DFT results

Co2PdNiAs2 (P-62m)
functional: PET-OMat-S (machine-learned potential)
lowest optical phonon at the zone centre (negative if imaginary): -25.92 cm⁻¹

GeSe, freestanding sheet, uniaxial strain of +1% in the sheet plane, transverse to the shortest primitive vector
functional: PBEsol
transverse strain in the plane: -0.349 %

Hf3ZrO8 (P1)
functional: PBE
formation energy: -3.5 eV per atom

TiTa2 (P-3m1)
functional: PBEsol
density of states within about 0.2 eV of the Fermi level: 1.591 states/eV per atom

AlInN2 (P3m1)
functional: HSE06
calculated band gap: 2.2 eV
experiment: Al0.5In0.5N (alloy, wurtzite, P63mc): optical gap = 2.56 eV (film, sputtered on sapphire, degenerate n-type 10^20-10^21 cm-3, Burstein-Moss shifted)

Li8SnO6 (P63cm)
functional: rigid-ion Morse (force field)
lowest optical phonon at the zone centre (negative if imaginary): 57.91 cm⁻¹

cubic ReO3, starting from the R-3c structure
functional: PBEsol
formation energy: -1.7 eV per atom
experiment: formation enthalpy = -593.27 kJ/mol (298 K)

CdHg5Te6 (P31m)
functional: Stillinger-Weber (force field)
bulk modulus: 42 GPa

W3ReS8 (P-6m2), at 0.5 GPa
functional: PBE+D3(BJ)
remark: doubtful
largest spin moment on one atom: 0.265 μB

Zr3Ti3C2N4 (Cm), +3% strain applied along the [010] axis
functional: r²SCAN
lattice constant a: 16.26 Å
lattice constant b: 3.250 Å
lattice constant c: 5.443 Å
density: 6.091 g/cm³
mean distance to the nearest neighbour: 2.181 Å
shortest distance from C to its first shell of neighbours: 2.174 Å

TiNiSi2 (P4/mmm), -1% biaxial strain in the (001) plane
functional: PET-OMat-S (machine-learned potential)
energy relative to the unstrained cell: 1.814 meV/atom
mean in-plane stress, positive in tension: -2.310 GPa

Nb2WMoS8 (Pmm2), under biaxial strain of +3% in the (010) plane
functional: r²SCAN+rVV10
density of states within about 0.4 eV of the Fermi level: 0.365 states/eV per atom
energy relative to the unstrained cell: 27.03 meV/atom
mean in-plane stress, positive in tension: 7.539 GPa

TaWSSe3 (P3m1)
functional: LAK
remark: doubtful: it includes the strain energy of another functional's geometry
formation energy: -0.7 eV per atom

Pb3C2Ge (Cm)
functional: r²SCAN
volume: 23 Å³ per atom

Na3AlSiSe (Ima2)
functional: HSE06@PBE
calculated smallest direct gap: 1.470 eV

Al4SbAs3 (P-43m)
functional: PET-MAD-S 1.6 (machine-learned potential)
bulk modulus: 62 GPa

Sc3Ga2AlN6 (Cm), under biaxial strain of +1.6% in the (100) plane
functional: r²SCAN
hole mass (harmonic mean over directions): 0.860 m_e

CaAl2HfO6 (R32)
functional: MACE-MPA-0 (machine-learned potential)
lowest optical phonon at the zone centre (negative if imaginary): -208.4 cm⁻¹

Hf2TiMoSi4 (Pmmm)
functional: PBEsol
density of states within about 0.2 eV of the Fermi level: 0.610 states/eV per atom

InGa5As6 (P3m1), -2% uniaxial strain along [0001]
functional: GFN1-xTB (tight binding)
volume: 24 Å³ per atom

Ba2VPtO6 (Fm-3m)
functional: PBE+U
volume: 13 Å³ per atom

zinc blende ZnS (F-43m), -0.8% strain applied along the [001] axis
functional: PBE
remark: without LO-TO splitting
highest zone-center phonon frequency: 262 cm⁻¹
experiment: unstrained ZnS (F-43m): highest zone-centre phonon = 278 cm⁻¹ (at 16 K, by Raman scattering)

RbCo2F6 (Imma)
functional: PBE+U
largest spin moment on one atom: 3.240 μB

Ti2Pt2GeSi (R3m), +2% biaxial strain in (11-20), no Poisson relaxation
functional: PBE0
calculated smallest direct gap: 2.639 eV

NiFe2 (Fm-3m)
functional: PBEsol
density: 7.179 g/cm³
mean distance to the nearest neighbour: 2.339 Å
lattice constant a: 5.402 Å
mean distance from the Fe site to its 4 nearest neighbours: 2.339 Å

InHfN2F (P-6m2)
functional: PBE
density: 7.886 g/cm³
mean distance to the nearest neighbour: 2.138 Å
lattice constant a: 3.558 Å
lattice constant c: 6.535 Å
mean distance from the In site to its 5 nearest neighbours: 2.077 Å

Mg4SnSiO8 (F-43m)
functional: SCAN
mean electron effective mass: 0.36 electron masses

CeLiBi (F-43m)
functional: PBEsol
net magnetic moment: 0.4 μB per atom

ReSTe, sheet
functional: r²SCAN
remark: doubtful
work function: 3.8 eV

In2AlGaO6 (R3), -3% biaxial strain in (0001), no Poisson relaxation
functional: PET-MAD-S 1.6 (machine-learned potential)
energy relative to the unstrained cell: 33.59 meV/atom
mean in-plane stress, positive in tension: -18.20 GPa

WMoS2Se2, freestanding sheet, both in-plane lattice constants changed by +1.6%
functional: GFN1-xTB (tight binding)
energy relative to the unstrained cell: 5.544 meV/atom
mean in-plane stress, positive in tension: 1.732 N/m

LaCuS2 (P21/c), +1% uniaxial strain along [010]
functional: PBEsol
hole mass (harmonic mean over directions): 0.449 m_e
energy relative to the unstrained cell: 0.682 meV/atom
uniaxial stress, positive in tension: 1.148 GPa